DFT results

Al₂PSb [R3m], biaxial ε∥ = +2.4%, (0001) plane; LDA; volume per atom: 25 Å^3/atom
BiAg₂NaBr₆ [R3]; PBEsol; average high-frequency dielectric constant: 5.071; mean long-wavelength refractive index: 2.252; optical anisotropy Δn (ne − no): -0.030
B2 VRu [Pm-3m], +3% biaxial strain in the (110) plane; LDA; DOS within ~0.2 eV of EF: 1.813 states/eV per atom; mean Fermi velocity ⟨vF⟩: 2.760 10⁵ m/s; strain energy Es: 28.32 meV/atom; mean in-plane stress (negative in compression): 10.62 GPa
Al₂Ta₃Si₄ [C2]; HSE06; DOS within ~0.2 eV of EF: 0.141 states/eV per atom
WAl₂O₆ [P3̄1m]; LDA; formation enthalpy: -3.0 eV atom⁻¹
WC-type MoP, ε_[11̄00] = +1.6%, uniaxial; PET-MAD-S 1.6 (machine-learned potential) (remark: without LO-TO splitting); top zone-centre optical mode: 369 cm-1 [experiment: unstrained MoP (P-6m2): highest zone-centre phonon 409 cm⁻¹ (single crystal, Raman at room temperature)]
KCoS2 [R3m]; PET-OMat-S (machine-learned potential) (remark: without LO-TO splitting); top zone-centre optical mode: 328 cm-1
alpha-MgSO₄, under 5 GPa; PBEsol; bulk modulus B: 95 GPa [experiment: MgSO4 (Cmcm): bulk modulus 64.11 GPa (neutron powder diffraction to 6.4 GPa at room temperature)]
Hf4FeNi [P4/mmm]; r2SCAN (remark: without LO-TO splitting); top zone-centre optical mode: 187 cm-1
D019 WCo3 [P63/mmc], -3% biaxial strain in the (10-10) plane; PBEsol (remark: without LO-TO splitting); top zone-centre optical mode: 354 cm-1
SiCO₂Cl [C2/m]; r2SCAN; density ρ: 1.756 g/cm3; average nearest-neighbor distance: 1.562 angstrom; unit-cell edge length a: 6.113 angstrom; b-axis lattice constant: 7.021 angstrom; cell length c: 9.585 angstrom; ∠(a, c) of the conventional cell: 98.58 deg
SnAgCuBaS₃Se [P1]; AM05; effective mass of electrons: 0.29 m_0
W₄S₆TeSe [Cm]; PET-MAD-S 1.6+D3(BJ) (machine-learned potential); bulk modulus B: 54 GPa
Hf3NbCN3 [Pm-3m]; HSE06; formation enthalpy: -1.4 eV atom⁻¹
PdTiGe [Pnma]; LDA; volume per atom: 15 Å^3/atom [experiment: PdTiGe (P-62m): volume 15.52 Å³/atom (293 K, diffraction)]
Cu₂ScMg [P6₃/mmc]; PET-OMat-S (machine-learned potential); GH: 28.27 GPa; Young's modulus E in the Hill approximation: 75.60 GPa; C11: 112.2 GPa; C12: 62.37 GPa; C13: 50.96 GPa; C33: 143.4 GPa
CsCl-type CsH; HSE06 (remark: without LO-TO splitting); top zone-centre optical mode: 314 cm-1
Bi₂STeBr₂ [P3m1]; LDA; volume per atom: 30 Å^3/atom
TaHf₃As [Pm3̄m]; WC; volume per atom: 23 Å^3/atom
BN [Fmm2], sheared by +5.4% between the [001] and [010] axes; GFN1-xTB (tight binding); strain energy Es: -0.004 meV/atom; shearing stress (τ): -0.001 GPa
rhombohedral GaLaO₃, ε_[11̄00] = +1.2%, uniaxial; B1WC; calculated min. direct gap: 5.249 eV [experiment: unstrained GaLaO3 (Pnma): band gap 4.4 eV]
MoHfGe [Pnma], ε_[010] = +1%, uniaxial; r2SCAN; distance from hafnium to the furthest atom in its first coordination sphere: 3.140 angstrom; average strain perpendicular to the loading direction: -0.341 %
MoW₃S₄O₄ [Pm], ε_[100] = -2%, uniaxial; rVV10; lowest zone-center optical phonon frequency (negative if imaginary): 17.01 cm-1
Au₂Pt₄CdMg₅ [I4/mmm]; r2SCAN; formation enthalpy: -0.7 eV atom⁻¹
SrMgZn2HF7 [Amm2]; optB86b-vdW (remark: doubtful: it includes the strain energy of another functional's geometry); alloy formation enthalpy from the Cmmm parent compounds SrMgZn₂F₈ and SrMgZn₂H₈: -6.438 meV/atom
CoCN2 [P63/mmc], -3% biaxial strain in the (0001) plane, other dimensions held; HSE06; calculated Eg: 0.0 eV
Pt₂RhTa [P4/mmm]; r2SCAN; c-axis resistivity–mean free path product: 30.75 10⁻¹⁶ Ω m²
Nb4Ni [Fmmm], at 8 GPa; PBEsol; DOS within ~0.2 eV of EF: 0.923 states/eV per atom
InNiAu₂Cu [P3m1], using the CuAu₂AgIn cell parameters; PBEsol; average nearest-neighbor distance: 2.639 angstrom; average distance from the Ni site to its 8 nearest neighbors: 2.832 angstrom
PdTa₂ [P4/nmm]; MS-PBEl; DOS within ~0.2 eV of EF: 0.782 states/eV per atom
Mg2ZnC3N6 [C2/m]; PBEsol; bulk modulus B: 108 GPa
MgSrBaB₂S₆ [Cm], biaxial ε∥ = +1%, (100) plane; r2SCANh; calculated Eg: 2.7 eV